DFT results

r²SCAN+rVV10 run on Y2Th4SnSe12 (yttrium thorium tin selenide) in P-1, No. 2 finished: net magnetic moment μ = 0.00 μB per atom
r²SCAN+rVV10 run on CsRh4Ge3 (cesium rhodium germanide) in R-3m, No. 166 finished: bulk modulus B0 = 76 GPa
r²SCAN run on Fe35Ga2Al7Si26 (iron gallium aluminum silicide) in R-3, No. 148, neutral missing Fe atom (v(Fe)), in the iron-rich limit finished: formation enthalpy = 0.93 eV
r²SCAN+U+rVV10 run on CuSb6O8(SO4)2 in P-1 finished: volumetric mass density = 5.09 g/cm³, energy relative to competing phases = 14 meV/atom
r²SCAN run on chalcopyrite silver selenogallate in I-42d, No. 122 finished: enthalpy of formation = -0.54 eV atom⁻¹ [experiment: formation enthalpy = -239.4 kJ/mol (298 K, EMF)]
r²SCAN+rVV10 run on InS3SeSmSr in Pnma, No. 62 finished: cell volume per atom = 23.9 Å³/atom
r²SCAN run on Ti-Co-Ni compound Ti2Co3Ni3 in P63/mmc, No. 194, (0001) facet, slab: large finished: H adsorption energy (r2SCAN) = -0.87 eV, N adsorption energy (r2SCAN) = -1.14 eV, difference in adsorption energies (H minus N) at the r²SCAN level = 0.27 eV
r²SCAN run on Ra4Te3 in R-3m finished: volumetric mass density = 5.65 g/cm³, energy relative to competing phases = 66 meV/atom, E_coh = 3.46 eV atom⁻¹, electronic density of states at the Fermi level N(EF) = 0.38 per eV per atom
HSE06 run on MgV2O6 in C2/m finished: strongest IR peak position in HSE06 = 551 1/cm, IR intensity of the strongest mode (HSE06) = 3322 km/mol per formula unit, total IR intensity per unit volume (HSE06) = 78.40 km/mol per Å³, HSE06-calculated ratio of the strongest infrared line's strength to the summed strength of all lines = 36 %, highest Γ-point phonon frequency without LO–TO splitting (HSE06) = 1058 1/cm [experiment: highest zone-centre phonon = 925 cm⁻¹ (powder, Raman)]
r²SCAN run on HfSe2Si10Zr7 in Amm2, No. 38 finished: elongation of the Wulff polyhedron = 1.14, flatness of the crystal's equilibrium form = 5.11, fraction of the Wulff shape covered by the predominant {hkl} family = 72 %, mean surface energy of the equilibrium morphology = 0.63 J/m², 5 nm particle formation energy = -0.792 eV atom⁻¹, equilibrium morphology sphericity = 0.60
r²SCAN run on Ti6ReO14 (titanium rhenium oxide) in P-421m, No. 113 finished: largest atomic magnetic moment = 1.23 Bohr magnetons, saturation magnetization = 0.00 T, lowest energy among non-FM spin configurations, referenced to FM = -128.7 meV per magnetic atom
RPBE run on Mg2Fe3Ni9P7 in P-6, (10-10) surface finished: Ead of C using RPBE = 2.14 eV, Ead of O using RPBE = -0.64 eV, RPBE adsorption energy difference E_ads(C) − E_ads(O) = 2.78 eV